DFT results

lithium hexafluorophosphate (space group R-3, #148) by PBE+D4 => CBM effective mass 0.87 m0
In5BN6 (space group Cm) by SevenNet-l3i5 (machine-learned potential) (remark: without LO-TO splitting) => highest phonon wavenumber at q = 0 (without LO–TO splitting) 752 cm⁻¹
yttrium platinum bismuthide (space group F-43m, #216) by revPBE => cell volume per atom 25.9 Å3/atom
ordered Sn0.75Si0.25 (space group P3m1, #156), uniaxially strained by -2.25% along [0001] by rev-vdW-DF2 => DOS near E_F (about ±0.2 eV) 0.091 states/eV per atom
demicheleite-(Cl) (BiSCl) (space group Pnma) by r²SCAN+rVV10 => CBM effective mass 0.73 m0
CsCl-type ZnY by DFT (LDA) (remark: without LO-TO splitting) => highest phonon wavenumber at q = 0 (without LO–TO splitting) 152 cm⁻¹
wurtzite AlN (space group P63mc), +0.75% biaxial strain in the (0001) plane by DFT (PBE) => cell volume per atom 10.7 Å3/atom; vs observed: unstrained AlN (P63mc): volume 10.43 Å³/atom (diffraction)
Ga5P2As2Sb (space group Cm, #8), -1% equibiaxial strain in (001) by DFT (PBEsol) => distance from P to its farthest first-shell neighbor 2.384 Å, lattice strain perpendicular to the (001) planes 0.734 %
ordered Hf0.5Zr0.5O2 (space group P-4m2, #115) by DFT (PBEsol) => CBM effective mass 0.80 m0
HfZrCa2O6 (space group Fm-3m, #225) by PBE+rVV10L => theoretical bandgap 3.49 eV
tantalum ditelluride, two-dimensional (2D) nanosheet, under an in-plane biaxial strain of +1.5% by DFT (LDA) => electron work function 5.22 eV
iron trigallide (space group P42/mnm, #136), -1% equibiaxial strain in (001) by DFT (PBE) => hole effective mass m_h* harmonically averaged over directions 2.088 m0, ΔE vs. the undeformed cell 1.970 meV per atom, average in-plane stress (σ_xx + σ_yy)/2 (tensile > 0) -1.931 GPa